DFT results

Al13 Cu2 Ge2 Ni12 (P-3m1), (0001) face, non-spin-polarized | r2SCAN | E_vac − E_F 5.01 eV
Ag3 Li1 O6 Ti2 (C2/m) | HSE06 | calculated E_gap 2.74 eV
Fe4 Sc1 Zn1 (P6_3mc) | r2SCAN | volume 13.8 Å^3/atom
Ca4 In1 Li2 O8 Tl1 (I4mm) | HSE06 | calculated band gap with SOC 1.01 eV
As1 La3 S3 (P2_13) | r2SCAN | magnetic moment 0.00 μ_B/atom
Mo1 N4 Si2 (P6_3/mmc), (0001) face | r2SCAN | specific surface energy 0.05 J m⁻²
N11 Ta4 Zr4 (C2/m), helium interstitial defect | r2SCAN | difference in total cell magnetic moment (with minus without one interstitial He atom) 0.00 μ_B
As1 Cs1 Ge1 Ni2 O7 (R-3) | r2SCAN+U+rVV10 | density 5.28 g/cm3
beta′-MoO3, (100) face | r2SCAN+U (remark: perhaps lowered by a distortion) | specific surface energy 0.63 J m⁻²
C1 Si1 (R3m) | r2SCAN | volume 10.5 Å^3/atom [experiment: C1 Si1 (P3m1): volume 10.34 Å³/atom (diffraction)]
Ge6 Sb1 Sc2 Te12 Y1 (C2/m), (11-1) face | r2SCAN+rVV10 | specific surface energy 0.44 J m⁻²
Mn2 O3 (R-3) | r2SCAN | maximum local magnetic moment 3.93 μ_B | volume magnetization μ_0M 0.00 T [experiment: Mn2 O3 (Pbca): ordered moment 3.3 μB (for Mn, 2 K, neutron powder diffraction)]